First-principles data

Pd₂FeMn (P4/mmm) | r²SCAN | average volume per atom: 14.3 Å³ per atom
Mn₄CsAs₃ (P3̄m1) | r2SCAN+rVV10 | average volume per atom: 23.7 Å³ per atom
Nd2TeS2 (P-3m1) | r²SCAN | average volume per atom: 29.2 Å³ per atom [measured: volume = 28.33 Å³/atom (diffraction)]
Ag₈Ge (I4/mmm) | r2SCAN+rVV10 | average volume per atom: 17.0 Å³ per atom